tetragonal CaPdAl₆ (space group P4/mmm, No. 123) / r²SCAN+rVV10+SOC / atomic volume: 19.2 A^3/atom
monoclinic PbZnBr₂I₂ (space group C2/m, No. 12) / r²SCAN+D3(BJ) / m_e*: 0.72 mₑ
Ti4In3 (space group P6/mmm) / DFT (r2SCAN) / atomic volume: 19.1 A^3/atom
cubic MgInGa₄Se₈ (space group F4̄3m, No. 216) / MACE-MPA-0 (machine-learned potential) / enthalpy of formation: -0.55 eV/atom
tetragonal KLiHgTe₂ (space group I4̄m2, No. 119) / DFT-PBEsol / bulk elastic modulus: 22 GPa
monoclinic AgAuSnO₂ (space group C2/c, No. 15) / MACE-MPA-0 (machine-learned potential) / enthalpy of formation: -0.66 eV/atom
rhombohedral SnBiTe₃ (space group R3̄, No. 148) / PET-OMat-S+D3(BJ) (machine-learned potential) / bulk elastic modulus: 24 GPa
orthorhombic Ba₆SrCa₂Zn₃ (space group Cmm2, No. 35), ε_biax = +3% in the (001) plane, all other strains zero / DFT (r2SCAN) (remark: without LO-TO splitting) / maximum zone-center phonon frequency (no LO-TO splitting): 133 cm⁻¹
orthorhombic scandium niobate (space group Cmc2₁, No. 36), (001) biaxial strain, ε = +2.4% / hybrid DFT (HSE06) (remark: without LO-TO splitting) / maximum zone-center phonon frequency (no LO-TO splitting): 970 cm⁻¹
monoclinic AgPbBr₃ (space group Pm, No. 6), (001) biaxial strain, ε = +2.4% / MACE-MPA-0 (machine-learned potential) / atomic volume: 39.4 A^3/atom
tetragonal Be₂CuGaSe₄ (space group I4̄2m, No. 121) / hybrid DFT (HSE06) / atomic volume: 19.5 A^3/atom
orthorhombic titanium monoselenide (space group Pnma, No. 62) / SevenNet-l3i5 (machine-learned potential) / atomic volume: 17.7 A^3/atom [measured: volume = 17.56 Å³/atom (diffraction)]